Calculated properties

| Compound | Symmetry | Case | measured | Theory | Volume per atom [Å3/atom] |
|---|---|---|---|---|---|
| zinc oxide | I4cm | (110) in-plane biaxial strain of -3% | unstrained ZnO (P63mc): volume = 11.80 Å³/atom (diffraction) | r2SCAN | 13 |
| Nb10FeCo | I4/mmm | - | - | r²SCAN+rVV10 | 17 |
| VNb<sub>2</sub> | I4/mmm | - | - | r2SCAN | 16 |
| rubidium hexafluoroiridate(V) | R-3m | - | - | WC | 17 |
| NaLi2Sb | R3m | - | - | PBEsol | 24 |
| Nb3Ni | Pm-3n | - | - | SevenNet-l3i5 (machine-learned potential) | 17 |
| Si<sub>3</sub>C | Imm2 | (001) in-plane biaxial strain of -4.5% | - | LDA | 14 |
| In<sub>4</sub>BiSb<sub>3</sub> | I4mm | - | - | MACE-MPA-0 (machine-learned potential) | 31 |
| CdBe<sub>3</sub>S<sub>3</sub>Se | Pmm2 | uniaxially strained by -1.5% along [100] | - | PBEsol | 17 |
| LiCdSBr | P3m1 | - | - | PBEsol | 25 |
| FrLuS2 | P63/mmc | - | - | r²SCAN+SOC | 29 |
| InCu<sub>2</sub>Sn<sub>4</sub> | R-3m | - | - | r²SCAN+SOC | 23 |
| CdSb<sub>2</sub> | P4<sub>3</sub>2<sub>1</sub>2 | - | - | PET-OMAD-S+D3(BJ) (machine-learned potential) | 34 |
| Zr<sub>3</sub>PbO<sub>8</sub> | P-43m | - | - | PBEsol | 11 |
| HfFeGa5 | P4/mmm | - | - | r2SCAN | 16 |
| SrCa<sub>2</sub>As<sub>2</sub> | P-3m1 | - | - | r2SCAN | 31 |
| LaCoH6 | R-3m | -1% biaxial strain in the (0001) plane | - | r2SCAN | 8 |
| Mo2CP | P63/mmc | - | - | HSE06 | 12 |
| BaNiSnGe<sub>2</sub> | I4mm | - | - | MACE-MPA-0 (machine-learned potential) | 23 |
| arsenic selenide | P-3m1 | (0001) in-plane biaxial strain of +0.8% | unstrained As2Se3 (P21/c): volume = 25.93 Å³/atom (diffraction) | r²SCAN+D3(BJ) | 23 |
| MgLaRh<sub>4</sub> | F-43m | - | - | PET-OMAD-S (machine-learned potential) | 17 |
| GeFBr | C2/m | - | - | rVV10 | 24 |
| thortveitite-type scandium disilicate | - | (100) in-plane biaxial strain of -3% | unstrained Sc2Si2O7 (C2/m): volume = 11.47 Å³/atom (diffraction) | r²SCAN+D3(BJ)-ATM | 11 |
| cesium hexafluoroosmate(V) | R-3m | - | - | SOGGA | 19 |
| beta-tungsten monoboride | Cmcm | uniaxially strained by +0.5% along [001] | unstrained WB (I41/amd): volume = 10.27 Å³/atom (diffraction) | r2SCAN | 10 |
| Mg<sub>4</sub>Ta<sub>2</sub>O<sub>9</sub> | P6<sub>3</sub>/m | - | Mg4Ta2O9 (P-3c1): volume = 10.82 Å³/atom (diffraction) | r²SCAN+D3(BJ)-ATM | 11 |
| CsRb<sub>2</sub>Bi | Fm-3m | - | - | HSE12s | 47 |
| Hf<sub>2</sub>MoN<sub>3</sub> | Immm | - | - | HSE06 | 11 |
| Ba<sub>2</sub>AuCuP<sub>2</sub> | P-6m2 | - | - | r2SCAN | 25 |
| CaAg<sub>4</sub>P<sub>2</sub> | Cmmm | - | - | PBEsol | 18 |
| GeSb<sub>4</sub>STe<sub>6</sub> | P-3m1 | - | - | r²SCAN+rVV10 | 30 |
| Rh<sub>2</sub>AgIn | P4/mmm | - | - | PET-OMat-S (machine-learned potential) | 16 |